Calculated properties

[r2SCAN meta-GGA] Ga7Te10 (space group R32), at 8 GPa: harmonic average of the effective mass of holes over crystal directions = 1.102 m₀
[DFT-LDA] InAl4As4Sb (space group Imm2), +1.2% uniaxial strain along [100]: lattice parameter a = 4.165 Å, lattice constant b = 4.115 Å, lattice parameter c = 28.88 Å, mass per unit volume = 4.323 g/cm3, average nearest-neighbor distance = 2.495 Å, distance from aluminum to the closest atom in its first coordination shell = 2.458 Å
[HSEsol] In2BiSbTe6, ultrathin sheet, uniaxial strain of -2% parallel to the shortest primitive vector (remark: doubtful: the step to a band edge, which was taken from another method's bands, may not hold here): valence band maximum below the vacuum level = 5.50 eV
[DFT (PBEsol)] WIr3O8 (space group C2/m), -1.5% biaxial strain in the (100) plane: volume = 10.7 Å3/atom
[HSE06 hybrid DFT] SnSiGe2 (space group P3m1), P3m1 order with 33% unlike pairs (remark: doubtful: the step to a band edge, which was taken from another method's bands, may not hold here): calculated electronic band gap = 0.00 eV
[DFT (PBEsol)] PbLaV2O5 (space group P4/mmm): net spin moment = 0.27 μB/atom
[optB86b-vdW] CdAu6Li (space group P4/mmm): density of states within about 0.2 eV of the Fermi energy = 0.313 states/eV per atom
[DFT (PBE)] ordered AlP0.5As0.5 (space group R3m), under biaxial strain of -1% in the (0001) plane: harmonic average of the effective mass of holes over crystal directions = 0.312 m₀, E(ε) − E(0) = 2.304 meV per atom, mean biaxial stress (tension positive) = -1.686 GPa
[PET-MAD-S 1.6 (machine-learned potential)] BeMgSe2 (space group P6_3mc): incompressibility = 54 GPa
[DFT (PBE)] Nb2MoN3 (space group C2/m) (remark: doubtful: it includes the strain energy of another functional's geometry): formation energy = -0.70 eV per atom
[DFT-LDA] ordered GeS0.25Se0.75 (space group Pm), +3.6% biaxial strain parallel to (001), zero out-of-plane strain: electron band mass = 0.26 m₀
[rev-vdW-DF2] Ge2SbGaTe5 (space group P3m1), +1.6% biaxial strain in the (0001) plane: εzz (z normal to the (0001) plane) = -1.892 %
[r²SCAN+D4] BiSbS3 (space group R3m): volume = 25.4 Å3/atom
[PET-OMAD-S (machine-learned potential)] WNbS2Te2, ultrathin sheet: formation energy = -0.60 eV per atom
[MACE-MPA-0+D3(BJ) (machine-learned potential)] ordered InAs0.75P0.25 (space group P-43m): formation energy = -0.18 eV per atom
[DFT (PBE)] cobalt(II) selenide (space group P6_3/mmc): density of states within about 0.2 eV of the Fermi energy = 1.000 states/eV per atom, mean Fermi velocity ⟨vF⟩ = 3.368 10⁵ m/s
[vdW-DF-cx] Sc2GeSnO7 (space group Cm): volume = 13.4 Å3/atom
[SevenNet-0 (machine-learned potential)] In2Cd3O6 (space group R3m) (remark: without LO-TO splitting): ω_max(Γ) = 514 1/cm
[DFT-LDA] TaNb5Sb6 (space group Cm): volume = 20.4 Å3/atom
[TPSS] NiBN2 (space group P-6m2): density of states within about 0.2 eV of the Fermi energy = 0.421 states/eV per atom
[r2SCAN meta-GGA] InSc5N6 (space group P2/m), under biaxial strain of +2.4% in the (001) plane: harmonic average of the effective mass of holes over crystal directions = 0.471 m₀, E(ε) − E(0) = 19.39 meV per atom, mean biaxial stress (tension positive) = 10.73 GPa
[DFT (PBE)] HfVCN (space group P4/mmm) (remark: doubtful): spin polarisation near the Fermi level = 11.06 %, highest spin moment of any atom = 0.221 μB
[SevenNet-l3i5+D3(BJ) (machine-learned potential)] tetradymite-type Sb2SeTe2, under biaxial strain of -2% in the (0001) plane: volume = 29.2 Å3/atom; vs experimental value: unstrained Sb2SeTe2 (R-3m): volume 30.32 Å³/atom (302 K, diffraction)
[PET-OMAD-S (machine-learned potential)] PbSn4S5 (space group I4/mmm): incompressibility = 60 GPa
[RPBE] Ti2CaBaO6 (space group P4mm), keeping the BaSrTi2O6 lattice: calculated smallest valence-to-conduction band gap at the same k-point = 2.325 eV
[HSE06+D3(BJ)] VTaO5 (space group Pm): calculated electronic band gap = 1.99 eV
[SCAN] h-magnesium oxide (space group P6_3/mmc), under biaxial strain of -2.4% in the (11-20) plane: lowest Γ-point phonon frequency excluding acoustic modes (imaginary reported as negative) = 286.8 1/cm
[r2SCAN meta-GGA] HfSTe (space group P63mc), on the lattice of MoSTe: density of states within about 0.2 eV of the Fermi energy = 0.825 states/eV per atom
[DFT (PBEsol)] Cu5In3O4 (space group C2), under biaxial strain of +2.25% in the (100) plane (remark: doubtful: the gap is so narrow that the bands may be crossed or inverted): calculated electronic band gap = 0.07 eV
[r2SCAN meta-GGA] Ta4AlTe4Se4 (space group F-43m): formation energy = -0.71 eV per atom
[DFT (PBEsol)] NbTeF2 (space group P4/mmm): mass per unit volume = 4.882 g/cm3, average nearest-neighbor distance = 2.189 Å, lattice parameter a = 4.044 Å, lattice parameter c = 5.378 Å, avg. NN distance at the Nb site (4 neighbors) = 2.022 Å
[MACE-MPA-0 (machine-learned potential)] Co2NiSi6 (space group P-3m1): formation energy = -0.46 eV per atom